DFT results

Q: What does PET-MAD-S 1.6 (machine-learned potential) give for W2Ag (Cmmm) (remark: doubtful: it relaxed to a cell whose proportions differ from the given one's by over 8%)?
A: The V/N is 16.3 Å3/atom.

Task: estimate the PET-OMat-S (machine-learned potential) result for WTiO4 (Cmmm) (remark: doubtful: it relaxed to a cell whose proportions differ from the given one's by over 8%).
Answer: V/N 11.5 Å3/atom

Q: What does optB88-vdW give for orthorhombic perovskite BTO ((001) biaxial strain, ε = -3%)?
A: The V/N is 12.7 Å3/atom.
In experiments on unstrained BaTiO3 (Amm2), the volume is 12.85 Å³/atom (diffraction).

Task: estimate the MACE-MPA-0 (machine-learned potential) result for hexagonal zinc telluride (P6₄22).
Answer: V/N 26.6 Å3/atom
Experimentally, ZnTe (F-43m) has a volume of 28.22 Å³/atom (diffraction).